Simulation summary

rock-salt tantalum nitride, at a pressure of 5 GPa by optB88-vdW → calculated bandgap 0.00 eV; vs observed: TaN (NaCl type, Fm-3m) at ambient pressure: band gap 0 eV (a metal, no gap)
NaFeH3 [P63/mmc], spins up-up-down-down by LDA (remark: doubtful: the gap is so narrow that the bands may be crossed or inverted) → calculated bandgap 0.07 eV
tetragonal IrCu7 [P4/mmm], [100]–[001] shear strain: +5.4% by GGA-PBEsol → calculated bandgap 0.00 eV
Ag6Ge2O7 [P21] by r2SCAN+D3(BJ) → calculated bandgap 0.28 eV
orthorhombic NiPdSn8 [C222] by HSE06 → calculated bandgap 0.00 eV
hexagonal Zr3NiLiCuAl3 [P-62c], at a pressure of 12 GPa by PBEsol+DMFT → calculated bandgap 0.00 eV
rhombohedral NiFe2TiO6 [R3] by r2SCAN-L → calculated bandgap 0.00 eV
Ru7Ga3 [C2/m] by HSE12s → calculated bandgap 0.00 eV
tetragonal NbW7 [P4/mmm], at a pressure of 12 GPa by HISS+SOC → calculated bandgap 0.00 eV
rhombohedral Hf4SiC5 [R3m] by HSE06 → calculated bandgap 0.00 eV
trigonal Zn8SSe7 [P3m1] by GGA-PBEsol → calculated bandgap 1.30 eV
tetragonal MnAgIn2Te4 [I-42m], (001) plane strained biaxially by -3% by PBEsol+DMFT → calculated bandgap 0.00 eV
rhombohedral Ba2BiSbO6 [R-3], +1% biaxial (0001) strain at constant perpendicular cell length by GW (G0W0 from HSE06) → calculated bandgap 3.31 eV
tetragonal Cd2Pb2SnSe5 [I4/mmm], at a pressure of 4 GPa by GGA-PBEsol → calculated bandgap 0.00 eV
tetragonal Pt4CoNi5 [P4/mmm] by LDA → calculated bandgap 0.00 eV
ScPt2Ga [P4/mmm] by HSE06 → calculated bandgap 0.00 eV
monoclinic gadolinium niobate by PBE0 (remark: doubtful: the k-points may have missed a band edge, or a crossing of bands) → calculated bandgap 5.90 eV; vs observed: band gap 4.93 eV (monoclinic fergusonite, powder, UV-vis diffuse reflectance)
orthorhombic Mn2B2Ge [Cmmm] by r2SCAN-L → calculated bandgap 0.00 eV
Sr2GeO4 [Fddd], +1.6% uniaxial strain along [100], other dimensions held by HSE06 → calculated bandgap 5.13 eV
orthorhombic Ga4Al3P2As5 [Imm2], at a pressure of 3 GPa by HSE06 → calculated bandgap 2.03 eV
Li2CdGeSe3Te [Cm] by HSE06 → calculated bandgap 1.97 eV
rhombohedral Hf7Co6 [R-3m], at the lattice parameters of Nb7Co6 by HSE06 → calculated bandgap 0.00 eV
tetragonal SrLaAlO4 (strontium lanthanum aluminate) [I4mm] by DSH → calculated bandgap 5.86 eV
monoclinic MoTaSnS6 [Cm] by r2SCAN+SOC → calculated bandgap 0.00 eV